First-principles data

Ta₃Co₅ (Cmmm)
functional: LDA (VWN)
density of states within about 0.2 eV of the Fermi level: 0.931 states/eV per atom

Mn₂Ir₃Ge (P6₃/mmc)
functional: PET-OMat-S (machine-learned potential)
remark: not the ground state; without LO-TO splitting
top optical phonon: 323 cm-1

ScSb (P4/mmm)
functional: PBEsol
remark: without LO-TO splitting
top optical phonon: 194 cm-1

MgNi₅Sn (P4/mmm)
functional: PET-OMat-S (machine-learned potential)
bulk modulus: 130 GPa

ZrIr3B (Pm-3m), on the lattice of SmIr3B
functional: r²SCAN
reflectance at 589 nm: 41.70 %
refractive index at 589 nm: 4.363
extinction coefficient at 589 nm: 1.084
refractive index at 193 nm: 1.611
extinction coefficient at 193 nm: 1.919

thortveitite-type Sc₂Si₂O₇
functional: HSE06
calculated smallest direct gap: 6.565 eV

wurtzite-stannite Cu₂ZnSiS₄, under uniaxial strain of +4.5% in the [010] direction, other dimensions fixed
functional: PBEsol
hole mass (harmonic mean over directions): 0.685 m_e
energy relative to the unstrained cell: 14.08 meV/atom
uniaxial stress, positive in tension: 5.665 GPa

Al₂SnSe (I-42d), 4 GPa
functional: HSE06
calculated smallest direct gap: 1.846 eV

Ca₄TeSF₄ (Cmmm), ε_[010] = +1.2%, uniaxial
functional: MACE-MPA-0 (machine-learned potential)
energy relative to the unstrained cell: 0.886 meV/atom
uniaxial stress, positive in tension: 1.279 GPa

HfBr₂I₂ (Cmmm), lattice parameters set to PtBr₂I₂ values
functional: HSE06+D3(BJ)
calculated band gap: 1.66 eV

Ti₆RuGa₂ (P-62m)
functional: r2SCAN+rVV10
energy of formation: -0.42 eV/atom

BaYAgSe₃ (Cmcm), (001) in-plane biaxial strain of -2%
functional: PBEsol
volume: 25.3 Å³/atom
measured: unstrained BaYAgSe3 (Cmcm): volume = 26.36 Å³/atom (diffraction)

SnZrTiSe₆ (Cm)
functional: PBEsol
calculated band gap: 0.00 eV

HfTi₂SiO₈ (Immm)
functional: r²SCAN
hole mass (harmonic mean over directions): 1.744 m_e

Ir5Pd (P4/mmm), on the lattice of Pt5Pd
functional: PBEsol
density of states within about 0.2 eV of the Fermi level: 1.153 states/eV per atom
shear modulus (Hill average): 154.1 GPa
Young's modulus (Hill average): 384.4 GPa
elastic constant C11: 483.4 GPa
elastic constant C12: 128.9 GPa
elastic constant C13: 164.3 GPa

RbCrS₂O₈ (P-3)
functional: LC-ωPBE
largest spin moment on one atom: 2.827 μB